formula	symmetry	system	theory	remark	result	observed
orthorhombic ordered Cd0.25Zn0.75Se0.25Te0.25S0.5	Pmm2, no. 25	-	DFT-HSE06	-	bulk modulus 60 GPa	-
cubic LuNi4Sb4Y3	P-43m, no. 215	-	DFT-PBEsol	doubtful: the gap is so narrow that the bands may be inverted	hole mass (harmonic mean over directions) 0.252 m_e	-
triclinic AlPS2Se2	P1, no. 1	-	PET-OMAD-S (machine-learned potential)	-	bulk modulus 22 GPa	-
orthorhombic InSb2ScTe6	Imm2, no. 44	-	SG4	doubtful	density of states within about 0.2 eV of the Fermi level 0.401 states/eV per atom	-
rhombohedral CsIO6Sr2	R-3, no. 148	-	DFT-PBEsol	-	formation energy -1.84 eV per atom	-
hexagonal Gd2In	P63/mmc, no. 194	-	DFT-PBEsol	-	formation energy -0.43 eV per atom	-
trigonal AuCoCu	P3m1, no. 156	biaxial ε∥ = +2%, (11-20) plane	EAM (force field)	-	energy relative to the unstrained cell 6.956 meV/atom; mean in-plane stress, positive in tension 4.107 GPa	-
orthorhombic AuGaSSe	I212121, no. 24	at the lattice parameters of AgGaSSe	DFT-r2SCAN	-	computed smallest direct gap 0.449 eV	-
hexagonal AsGeLa2Ni2	P-6m2, no. 187	-	DFT-HSE06	-	computed band gap 0.00 eV	-
orthorhombic AlCuHfNi	Imm2, no. 44	-	MACE-MPA-0 (machine-learned potential)	-	volume 14.5 Å³ per atom	-
tetragonal Pd7V	I4/mmm, no. 139	-	rVV10	-	computed band gap 0.00 eV	-
ScAlO3	R32	-	DFT-PBEsol	-	shear modulus (Hill average) 105.7 GPa; Young's modulus (Hill average) 271.8 GPa; elastic constant C11 376.5 GPa; elastic constant C12 161.8 GPa; elastic constant C13 128.3 GPa	ScAlO3 (perovskite, Pnma): shear modulus = 140 GPa (isotropic aggregate value)
W3VC4	Amm2	-	DFT-PBEsol	-	formation energy -0.22 eV per atom	-
tetragonal CdN2Si	I-42d, no. 122	under an applied pressure of 2 GPa	DFT-r2SCAN	-	lowest optical phonon at the zone centre (negative if imaginary) 128.7 cm⁻¹; mean lattice thermal conductivity at 300 K 26.34 W/(m K); lattice thermal conductivity across the c axis at 300 K 27.04 W/(m K); lattice thermal conductivity along the c axis at 300 K 24.92 W/(m K); mean lattice thermal conductivity at 300 K with a single isotope of each element 28.07 W/(m K)	-
trigonal ordered WS1.25Se0.75	P3m1, no. 156	under an applied pressure of 0.5 GPa	HISS+SOC	-	computed smallest direct gap 0.712 eV	-
Cd2ZnSSe2	P3m1	-	PET-MAD-S 1.6 (machine-learned potential)	-	volume 25.6 Å³ per atom	-
tetragonal NbPd2Ti	P4/mmm, no. 123	-	DFT (LDA)	-	density of states within about 0.2 eV of the Fermi level 1.034 states/eV per atom; mean Fermi velocity 4.078 10⁵ m/s	-
Bi2Te2S	C2/m	-	SevenNet-0+D3(BJ) (machine-learned potential)	-	highest zone-centre vibration of the computed cell 168.4 cm⁻¹	-
orthorhombic Be2N3Sb	Cmc21, no. 36	under an applied pressure of 10 GPa	DFT-PBEsol	-	lowest optical phonon at the zone centre (negative if imaginary) 134.4 cm⁻¹; mean electronic relative permittivity 6.390; long-wavelength refractive index (mean over directions) 2.528	-
orthorhombic zirconium dioxide	Pbca, no. 61	-	DFT-PBEsol	without LO-TO splitting	highest zone-center phonon 780 cm⁻¹	ZrO2 (monoclinic, P21/c): highest zone-centre phonon = 757 cm⁻¹ (highest Raman-active mode, Raman spectroscopy)
monoclinic AuCaLi	Cm, no. 8	-	HISS	-	computed band gap 0.00 eV	AuCaLi (Pnma): band gap = 0 eV (metallic, no gap)
rhombohedral Au2CTi2	R-3m, no. 166	-	DFT-PBEsol	-	lowest optical phonon at the zone centre (negative if imaginary) 55.26 cm⁻¹; resistivity from phonons at 300 K (in the basal plane) 41.67 μΩ cm; resistivity from phonons at 300 K (along c) 30.07 μΩ cm; electron-phonon coupling constant λ 0.221; electrons' mean free path at 300 K 6.975 nm	-
rhombohedral BiCsF6Rb2	R3, no. 146	biaxial ε∥ = +1%, (0001) plane	DFT-r2SCAN	-	strain normal to the (0001) plane -1.610 %	-
rhombohedral Br3Cu	R-3m, no. 166	at the lattice parameters of AgBr3	PET-OMAD-S (machine-learned potential)	-	lowest optical phonon at the zone centre (negative if imaginary) -64.91 cm⁻¹	-